- hexagonal RbMgF3 [P63/mmc], +1.2% biaxial strain in the (0001) plane: PBE0@PBE calculated smallest direct gap 9.908 eV
- Cs2ZrCl3I3 [R3m]: HSE06@PBE calculated smallest direct gap 3.337 eV
- HfGeO4 (hafnium germanate) [Cmmm]: HSE06 calculated smallest direct gap 3.158 eV
- SiGe [Ama2], +2% axial strain along [010] at fixed cross-section: HSE06@PBE calculated smallest direct gap 1.002 eV
- Zn2MgO3 [P3m1]: HSE06@PBE calculated smallest direct gap 2.911 eV; vs experiment: Zn2MgO3 (alloy, P63mc): band gap = 3.99 eV (film, optical transmission)
- Pb5S4Se [I4/mmm]: LDA (remark: doubtful: the gap is so narrow that the bands may be crossed or inverted) calculated smallest direct gap 0.019 eV
- ScAlN2 [P4/mmm], -1% biaxial strain in the (110) plane: GW (G0W0@PBE) calculated smallest direct gap 1.659 eV
- Hf2SSe3 [P3m1], under biaxial strain of +2% in the (0001) plane: HSE06 calculated smallest direct gap 2.036 eV; vs experiment: unstrained Hf2SSe3 (alloy, P-3m1): band gap = 1.35 eV (300 K, optical absorption edge)
- alpha-germanium(II) sulfide: HSE06 calculated smallest direct gap 1.821 eV; vs experiment: smallest direct gap = 1.59 eV (single crystal, 295 K, photoreflectance)
- Ga2In6Se5S3 [P3m1], +1.5% uniaxial strain parallel to [1-100]: PBE+D3(BJ) calculated smallest direct gap 0.354 eV
- SnSi4C5 [R3m], under biaxial strain of +3% in the (0001) plane: HSE06 calculated smallest direct gap 3.518 eV
- Ge3Si5 [Cmm2]: PBE0@PBE calculated smallest direct gap 1.493 eV
- In3GaSe4 [P3m1], -1% biaxial strain in the (0001) plane: HSE06@PBE calculated smallest direct gap 1.193 eV
- Ge2SiN4 [Cc], -3% uniaxial strain parallel to [010]: r2SCAN+D3(BJ)-ATM calculated smallest direct gap 3.301 eV
- GeSi2O6 [C2], under biaxial strain of -0.75% in the (001) plane: PBE0@PBE calculated smallest direct gap 7.482 eV
- CsAuAgCl3 [Ama2], +3.6% biaxial strain in the (001) plane, other dimensions held: BLYP calculated smallest direct gap 2.056 eV